Formula & Symmetry & Case & experimental value & Method & Calculated electronic band gap [eV] \\
\hline
Sn2SiGeSe4S4 & - & 2D sheet & - & HSE06@PBE & 1.0 \\
trigonal Sn4S4Te3Se & P3m1, No. 156 & 2D sheet, 1 layer & - & PBEsol+D3 & 0.0 \\
tetragonal GaInN2 (1 1 0) & I-42d, No. 122 & 3.4 Å film & In0.5Ga0.5N (alloy, wurtzite, P63mc): band gap = 1.75 eV (film, 295 K, optical absorption) & PBE0@PBE & 3.1 \\
GaSb & - & thin (100)-oriented layer, about 11 Å thick, with P for the outermost Sb & - & DFT (LDA) & 0.0 \\
tetragonal MoWSi4 & P4/mmm, No. 123 & - & - & DFT-PBEsol & 0.0 \\
tetragonal TiZrBa2O6 & P4mm, No. 99 & - & TiZrBa2O6 (alloy, Pm-3m): band gap = 3.3 eV (diffuse reflectance) & DFT-HSE06 & 3.9 \\
beta-MoSi2 (0001) & P6222, No. 180 & 11.0 Å film & - & rSCAN & 0.0 \\
L10 FeNi & P4/mmm & (110) surface, 7.0 Å film & - & AM05 & 0.0 \\